Calculated properties

ScB3N4 (space group P-43m) (P-42m ordering) was studied in r²SCAN (remark: doubtful: a label or description may not fit the structure that was computed), where its extinction coefficient at 193 nm equals 1.156.
Within DFT-LDA, FeRh4AuGa2 (space group P4/mmm) (ε_biax = +3% in the (001) plane) is found to have an energy relative to the unstrained cell of 4.325 meV/atom and a mean in-plane stress, positive in tension of 0.728 GPa.
M'-LuTaO4 (space group P2/c) was studied in HSEsol, where its calculated band gap equals 5.59 eV.
Within GGA-PBEsol, Nb2Ni7 (space group C2/m) is found to have a formation energy of -0.29 eV/atom.
carbon bisulfide (space group P4_2/mnm) (at 4 gigapascals) was studied in r2SCAN+D3(BJ) (remark: without LO-TO splitting), where its highest zone-center phonon equals 1546 cm-1. As measured, CS2 (Cmce) at ambient pressure has a highest zone-centre phonon of 1530 cm⁻¹ (ATR infrared).
Within HSE, Pb3Zn3Se4Te2 (space group P3m1) is found to have a calculated smallest direct gap of 1.380 eV.
Within vdW-DF2, TiNAt (space group Pmmn) is found to have a volume of 24.2 Å³/atom.
Within HSE, MgCd2Hg2Te5 (space group Imm2) (ε_biax = +1.5% in the (001) plane) is found to have a volume of 35.3 Å³/atom.